Computed values

At the DFT-PBE level, tetragonal sodium yttrium oxide (NaYO2) in No. 141 shows a theoretical smallest direct gap of 4.213 eV.

At the HSE06@PBE level, tetragonal tungsten triselenide (WSe3) in No. 127 (+1.5% biaxial strain parallel to (001), zero out-of-plane strain) shows a theoretical smallest direct gap of 1.285 eV.

According to GW (G0W0@PBE), α-quartz SiO2 in P3221 has a theoretical smallest direct gap of 9.254 eV. In the lab, SiO2 (P42/mnm) shows an optical gap of 8.75 eV (single crystal, 290 K, optical absorption threshold).

According to LDA+SOC, hexagonal hafnium(IV) carbide (HfC) in No. 186 has a theoretical smallest direct gap of 0.736 eV.

At the DFT (r2SCAN) level, trigonal SrBa2F6 in No. 164 (sheared by +3.38% between the [0001] and [11-20] axes) shows a theoretical smallest direct gap of 7.463 eV.

At the r2SCAN+rVV10 level, trigonal platinum disulphide (PtS2) in No. 164 (remark: doubtful: it relaxed to a cell whose proportions differ from the given one's by over 8%) shows a theoretical smallest direct gap of 1.033 eV.

At the rev-vdW-DF2 level, trigonal ZrSSe in No. 156 shows a theoretical smallest direct gap of 1.216 eV.

According to HSE06@PBE, monoclinic Zn4SSe2Te in No. 6 has a theoretical smallest direct gap of 1.507 eV.

At the HSE06@PBE level, orthorhombic InB5N3P3 in No. 38 shows a theoretical smallest direct gap of 0.973 eV.

At the hybrid DFT (HSE06) level, tetragonal HfGeSi2O8 in No. 119 (at the lattice parameters of HfZrSi2O8) shows a theoretical smallest direct gap of 2.300 eV.

According to GW (G0W0@PBE), monoclinic CuInW2O8 in No. 3 (-1% [001] uniaxial strain) has a theoretical smallest direct gap of 1.202 eV.

At the DFT (r2SCAN) level, MgCdSnGeO6 in R3 (-3% biaxial strain in the (0001) plane) shows a theoretical smallest direct gap of 2.492 eV.

At the PBE+D3(BJ) level, a two-dimensional (2D) nanosheet of InSbTe3 (isotropic in-plane strain of +0.8%) shows a theoretical smallest direct gap of 1.024 eV.

At the HSE06@PBE level, Be2C in Fm-3m (-2.25% uniaxial strain along [111]) shows a theoretical smallest direct gap of 4.896 eV.

At the DFT (r2SCAN) level, Ca2WMoO8 in C2 (-3.6% uniaxial strain along [010]) shows a theoretical smallest direct gap of 3.594 eV.

At the GW (G0W0@PBE) level, h-BN-type magnesium monoxide (-1.6% equibiaxial strain in (11-20)) shows a theoretical smallest direct gap of 5.597 eV. Experimentally, unstrained MgO (Fm-3m) has a band gap of 7.6 eV.